At the PBE+U level, CdNi2Gd2 in P4/mbm shows a lattice constant a of 7.393 Å and a lattice constant c of 3.775 Å.
According to SevenNet-l3i5 (machine-learned potential), Ta2LiRbO6 in R32 has a volume of 12.8 Å³/atom.
At the r2SCAN meta-GGA level, LiTaO3 (lithium tantalate) in Cmcm shows a calculated band gap of 4.30 eV. In experiments on LiTaO3 (R3c), the optical gap is 4.64 eV (single crystal, optical absorption).
At the DFT (PBEsol) level, Al5Rh4Ni in P4/m shows a density of 7.796 g/cm³, a mean distance to the nearest neighbour of 2.537 Å, a lattice constant a of 6.605 Å, a lattice constant c of 2.954 Å and a mean distance from the Ni site to its 8 nearest neighbours of 2.514 Å.
According to HSE06 hybrid DFT, TiSiC2 in P3m1 has a calculated smallest direct gap of 1.662 eV.
At the DFT (PBEsol) level, TaNbP2 in Cm (-0.8% biaxial strain in the (010) plane) shows a volume of 15.4 Å³/atom.
At the DFT (PBEsol) level, LaInScAlO6 in I-4 shows a volume of 11.4 Å³/atom.
At the DFT (PBEsol) level, AlNbTiC in P-3m1 (-0.75% (0001) biaxial strain) shows a strain normal to the (0001) plane of 0.448 %.